Computed values

With r2SCAN, we obtain for MgFeSi2N4 (Pc) a maximum atomic magnetic moment μ_max of 3.19 μB, a net magnetization of 0.00 T and a min(E_non-FM) − E_FM of -23 meV per magnetic atom.
Calculations on Bi3ScO6 (R-3) with r2SCAN yield an E_b (hydrogenic acceptor) of 43.8 meV, an effective Bohr radius of a hydrogenic acceptor of 5.7 Å, a hydrogenic donor ionization energy E_D of 33.7 meV, an orbit radius of a donor electron in the hydrogenic model of 7.3 Å and a static dielectric constant for point-charge screening of 29.6.
With HSE06, we obtain for Pb2ZnSF4 (Pm) a calculated smallest valence-to-conduction band separation at the same k-point of 3.86 eV and a bandgap calculated with spin–orbit coupling (SOC) of 3.15 eV.
With r2SCAN, we obtain for LiCuCdGeS4 (I-4) a G of 23 GPa and a Young's modulus E of 61 GPa.
With r2SCAN, we obtain for Sc2WRe3 (P6_3/mmc) a magnetic moment per atom of 0.00 μB per atom.
Calculations on Sc2MgZrAs4 (I4/mmm) with r2SCAN yield a volume per atom of 20.7 Å3/atom.
With r²SCANh, we obtain for TlGe52Bi (R3m) a density of 5.56 g cm⁻³ and an energy relative to competing phases of 39 meV per atom.
Calculations on CaMnGeO4 (P21/c) with r²SCAN+U yield a density of 4.30 g cm⁻³ and an energy relative to competing phases of 57 meV per atom.
Calculations on Ba3Ca3IrGa2 (P-62m) with r2SCAN yield a heat of formation of -0.20 eV atom⁻¹.
Calculations on B2O3 (P63/m) with r2SCAN yield a heat of formation of -2.52 eV atom⁻¹. Measurements on B2O3 (phase not stated) find a formation enthalpy of -1272.8 kJ/mol (298 K, crystalline).
Calculations on NaSiB3 (R-3m) with r²SCAN+rVV10 yield a magnetic moment per atom of 0.00 μB per atom.
Calculations on the (102) surface of Li2O (Pnma) with r2SCAN yield a surface formation energy of 0.92 J/m^2.
With an estimate of Ce³⁺'s light (PBEsol ΔSCF and a learned potential's force constants, scaled to measurement), we obtain for y-yttrium disilicate an estimated E_em (Ce³⁺, 5d→4f) of 3.45 eV.
Calculations on a (010)-oriented surface of Ta2FeOsAl2 (P2_1/m) with r2SCAN yield a surface formation energy of 2.48 J/m^2.
With r²SCAN+U, we obtain for Sr6MgFe2WO14 (P4) a density of 5.74 g cm⁻³ and an energy relative to competing phases of 13 meV per atom.
With r2SCAN, we obtain for SrBi7V8O32 (P1) (no spin) a density of 6.38 g cm⁻³ and a cohesive energy of 5.21 eV atom⁻¹.
Calculations on TaGaSb (P4/nmm) with r2SCAN yield a density of 10.79 g cm⁻³, an energy relative to competing phases of 105 meV per atom, a cohesive energy of 4.62 eV atom⁻¹ and a DOS(E_F) of 0.38 per eV per atom.
Calculations on a (210)-oriented surface of fluor-topaz (Al2SiO4F2) with r2SCAN yield a surface formation energy of 1.34 J/m^2.
With r²SCAN+U, at the ground state's structure, we obtain for Gd3YO6 (R-3) a Ce(III) 5d level depth below E_C (est.) of -0.11 eV.
Calculations on YCu3O6 (I4_1/a) with r²SCAN+U yield a density of 5.53 g cm⁻³ and an energy relative to competing phases of 117 meV per atom.
Calculations on LiMn2(PO4)2·2H2O (P1) with r²SCAN+U yield a density of 3.01 g cm⁻³ and an energy relative to competing phases of 19 meV per atom.
Calculations on La2Os (Pnma) (no spin) with r2SCAN yield a heat of formation of -0.09 eV atom⁻¹.
With r²SCAN+rVV10, we obtain for Cs2Mg3Te4 (Ibam) a G of 12 GPa and a Young's modulus E of 29 GPa.
Calculations on Ga2AlSe3 (P-31m) (compare: mixture) with LDA yield a LDA equilibrium volume of 23.61 Å3/atom and a LDA formation energy of -0.581 eV atom⁻¹.
Calculations on RaSe3S4 (P3) with HSE06 yield a calculated bandgap energy of 2.12 eV.
With r²SCAN+rVV10, we obtain for K5LiIn2NHS5 (Cc) a magnetic moment per atom of 0.00 μB per atom.
Calculations on SnGe2 (P-3m1) with r2SCAN yield a magnetic moment per atom of 0.00 μB per atom.
Calculations on a (20-1)-oriented surface of Al4SiO8 (C2/m) with r2SCAN yield a surface formation energy of 1.19 J/m^2.
Calculations on a (110)-oriented surface of SrSnAs2 (I4/mcm) with r²SCAN+rVV10 yield an E_vac − E_VBM of 2.73 eV.
Calculations on Lu2Co2I (P6_3/mmc) with r2SCAN yield a maximum atomic magnetic moment μ_max of 1.63 μB, a net magnetization of 0.30 T, a magnitude of the spin polarisation P at the Fermi energy of 21 % and a min(E_non-FM) − E_FM of 7 meV per magnetic atom.
With r²SCAN+rVV10, we obtain for Nb14Sn3Bi2 (P4mm) a magnetic moment per atom of 0.00 μB per atom.
Calculations on BeZrTe (Cmcm) with r²SCAN+rVV10 yield a heat of formation of -0.76 eV atom⁻¹.